formula; space group; system; functional; remark; result; measured
Hf3ZrO8; P1, triclinic; (11-1) facet; r2SCAN meta-GGA; -; E_surf 1.44 J m-2; -
RbSr(CO3)F; P-6m2, hexagonal; -; r2SCAN meta-GGA; -; formation energy from the elements -2.60 eV per atom; -
Sc2CoP; Amm2; -; r2SCAN meta-GGA; -; "calculated density 4.46 g/cm3; formation energy with respect to competing phases 36 meV atom⁻¹; cohesive energy (E_coh) 4.99 eV per atom; Fermi-level density of states 0.44 per eV per atom"; -
anti-Ruddlesden-Popper Sr4Sb2O; -; -; r2SCAN meta-GGA; -; "calculated density 4.72 g/cm3; formation energy with respect to competing phases -72 meV atom⁻¹; cohesive energy (E_coh) 3.98 eV per atom"; -
Na13Pb2; P-1, triclinic; (1-21) facet; r2SCAN meta-GGA; -; E_surf 0.26 J m-2; -
TcCuAl2; P4/mmm, tetragonal; -; the RPA on the volume (on r2SCAN's orbitals); -; equilibrium volume V_0 within the random phase approximation (RPA) 13.49 Å3/atom; -
Ge3SbTe6; P2_1/m, monoclinic; -; r2SCAN+D4; -; net magnetization 0.00 Bohr magnetons per atom; -
hexagonal Rb2MnF6; -; -; r2SCAN+U; the magnetic order is undecided; net magnetization 0.33 Bohr magnetons per atom; -
Bi14CrO24; P1, triclinic; -; HSE06 hybrid DFT; -; "calculated smallest valence-to-conduction band separation at the same k-point 3.62 eV; calculated density 8.35 g/cm3; formation energy with respect to competing phases -4 meV atom⁻¹"; -
Fe3Ni4Ga; I4/mmm, tetragonal; -; r2SCAN with spin-orbit coupling in second variation; -; r2SCAN orbital moment on the atom with the largest magnetic moment 0.041 Bohr magnetons; -
Ba2Sr(CO3)3; P6_3mc, hexagonal; -; derived from diffusion Monte Carlo on cohesion (with LDA's fixed nodes) and from the RPA on formation and cohesion (on r2SCAN's orbitals); -; RPA underestimation of the cohesive energy 0.28 eV per atom; -
A15 Mo3Sn; -; (211) facet; r2SCAN meta-GGA; -; work function Φ 4.30 eV; -
wurtz-stannite Cu2MgSiS4; -; -; an optimally tuned hybrid (PBE-based, with a spin-orbit correction); -; calculated difference between the minimum direct gap and the fundamental gap with the optimally tuned hybrid functional 0.00 eV; -
Sc3MgC4; Immm, orthorhombic; -; r2SCAN meta-GGA; -; "calculated density 3.55 g/cm3; formation energy with respect to competing phases 27 meV atom⁻¹; cohesive energy (E_coh) 5.98 eV per atom; Fermi-level density of states 0.24 per eV per atom"; -
Mg2Ni7; C2/m, monoclinic; -; r2SCAN meta-GGA; -; "maximum atomic magnetic moment μ_max 0.53 Bohr magnetons; J_s 0.34 T; absolute spin polarisation at the Fermi level 56 %; FM stabilisation energy against the most favourable competing order 16 meV per magnetic atom"; -
Y3GaO6; Cmc21; -; G0W0@HSE06; -; "lowest direct HSE06+G0W0 bandgap 6.61 eV; E_g^dir − E_g (HSE06+G0W0) 0.16 eV"; band gap 5.49 eV (powder, UV-visible absorption)
Sb(AsF6)(OH)Cl3; Pnma; -; diffusion Monte Carlo on cohesion (with LDA's fixed nodes); -; DMC cohesive energy 3.21 eV per atom; -
HfTiP; Pnma, orthorhombic; -; r2SCAN meta-GGA; -; average volume per atom 16.1 Å3/atom; -
η-Mn3N2; -; (112) facet; r2SCAN meta-GGA; -; work function Φ 3.85 eV; -
FeGaAl; I4mm, tetragonal; -; r2SCAN meta-GGA; -; formation energy from the elements -0.12 eV per atom; -
BeGeN2; Pna2_1, orthorhombic; (110) facet; r2SCAN meta-GGA; -; E_surf 2.10 J m-2; -
Li3N; P6/mmm, hexagonal; -; diffusion Monte Carlo on cohesion (with LDA's fixed nodes); -; DMC cohesive energy 2.84 eV per atom; -
C40 VSi2; P6_422, hexagonal; -; r2SCAN+rVV10; -; formation energy from the elements -0.49 eV per atom; formation enthalpy -122.2 kJ/mol (hexagonal, 298 K)
Mg2Si; Fm-3m; -; r2SCAN meta-GGA; -; "modulus of elasticity in shear 51 GPa; E 119 GPa"; shear modulus 47.6 GPa (Voigt average from measured stiffnesses), Young's modulus 117 GPa